First-principles data

* aluminum sulfide (Al2S3) (#167), +3% biaxial strain in the (0001) plane: PW91 calculated smallest direct gap 2.444 eV; vs observed: unstrained Al2S3 (P61): band gap 4.1 eV
* berndtite (tin disulfide) (#164), +2.4% biaxial strain in the (0001) plane, other dimensions held: GW (G₀W₀@PBE) calculated smallest direct gap 2.064 eV; vs observed: unstrained SnS2 (P-3m1): smallest direct gap 2.88 eV (optical measurement)
* rock-salt lead telluride (#225), +2.4% uniaxial strain along [001], other dimensions held: GW (G₀W₀@PBE) calculated smallest direct gap 1.069 eV; vs observed: unstrained PbTe (rocksalt, Fm-3m): smallest direct gap 0.32 eV (300 K)
* zirconium tetrafluoride (ZrF4) (#68), at 6 GPa: HSE06@PBE calculated smallest direct gap 8.413 eV
* Cs4Au6S5 (#157), at 2 GPa: HSE06@PBE calculated smallest direct gap 3.106 eV
* W3MoS6Te2 (#6), +1.5% biaxial strain in the (001) plane: PBE0@PBE calculated smallest direct gap 2.504 eV
* CaTiO3 (Pm-3m), on the lattice of SrTiO3: PBEsol0 calculated smallest direct gap 4.406 eV; vs observed: unstrained CaTiO3 (orthorhombic perovskite, Pnma): smallest direct gap 3.5 eV (Gamma-Gamma, approximate)
* CaZn2P2 (P-3m1): HSE06@PBE calculated smallest direct gap 1.906 eV
* alpha-silicon nitride, -2.4% biaxial strain in the (0001) plane, other dimensions held: PBE0@PBE calculated smallest direct gap 7.229 eV; vs observed: unstrained Si3N4 (P31c): optical gap 5.6 eV (powder, diffuse reflectance edge)
* CdZnTe2 (#156), +1.6% uniaxial strain along [1-100]: GLLB-SC calculated smallest direct gap 1.359 eV
* O2-type lithium cobalt oxide: GW (G₀W₀@PBE) calculated smallest direct gap 2.108 eV
* Cs2ClBr (Fm-3m): GW (G₀W₀@PBE) calculated smallest direct gap 7.277 eV
* 1T-tin diselenide (#164): GW (G₀W₀@PBEsol) calculated smallest direct gap 1.265 eV; vs observed: smallest direct gap 1.62 eV (CdI2 type, single crystal, 300 K, forbidden direct transitions, optical absorption edge)
* Ge3SSeTe (I4mm): LDA (VWN) calculated smallest direct gap 0.374 eV
* Li4Hg2SiGeO8 (#6): HSE06@PBE calculated smallest direct gap 3.434 eV
* ScY2GaN4 (#8), at 7.5 GPa: PBE calculated smallest direct gap 1.344 eV